Computed values

crystal & symmetry & case & experimental value & theory & remark & result \\
\hline
Ru3Ga & I4/mmm & cell parameters taken from Mn3Ga & - & DFT-r2SCAN & - & lowest zone-centre optic mode frequency (negative when imaginary) 97.51 cm^-1 \\
chromium monosulfide & P63/mmc & cell parameters taken from CrSe & - & DFT-HSE06 & - & net magnetic moment μ 2.00 μB per atom \\
Ti2S4Br3Cl & P1 & - & - & r²SCAN+D3(BJ) & - & hole eff. mass (directional harmonic avg.) 1.688 mₑ \\
Au2In & Fd-3m & - & - & DFT-HSE06 & doubtful & N(E) within ~0.2 eV of EF 0.344 states/eV per atom \\
Mo3HfS7Te & P3m1 & - & - & r²SCAN+D3(BJ) & - & enthalpy of formation -1.04 eV per atom \\
BaSrHfPtO6 & Cm & - & - & MACE-MPA-0 (machine-learned potential) & - & Γ-point frequency of the computational cell's topmost phonon branch 727.3 cm^-1; mixing enthalpy with respect to C2/m Sr2HfPtO6 and C2/m Ba2HfPtO6 10.48 meV atom⁻¹ \\
Bi2Te2Se & Immm & - & - & DFT-PBEsol & - & volume per atom 32.9 Å^3/atom \\
ZnCd3SSeTe2 & Cm & - & - & MACE-MPA-0 (machine-learned potential) & - & enthalpy of formation -0.55 eV per atom \\
Ti2GeSi3 & C2 & - & - & DFT-r2SCAN & - & volume per atom 14.4 Å^3/atom \\
GeSiN2O & Cc & - & - & DFT-PBEsol & - & enthalpy of formation -1.22 eV per atom \\
Ti6O & P-31m & - & volume = 15.43 Å³/atom (diffraction) & DFT-r2SCAN & - & volume per atom 15.2 Å^3/atom \\
ZrMoSe3Te & P3m1 & at 4 GPa & - & r²SCAN+rVV10 & - & volumetric strain -8.121 % \\
Mg2Sb2O7 & C2/m & - & - & DFT-HSE06 & - & enthalpy of formation -1.84 eV per atom \\
In3Ga2P4Sb & R3m & - & - & GFN1-xTB (tight binding) & - & volume per atom 25.9 Å^3/atom \\
Pd4Ga & Cmmm & cell parameters taken from Pd4Si & - & DFT-HSE06 & - & calculated band gap 0.00 eV \\
KAgF2 & R-3m & - & - & DFT-HSE06 & - & enthalpy of formation -1.95 eV per atom \\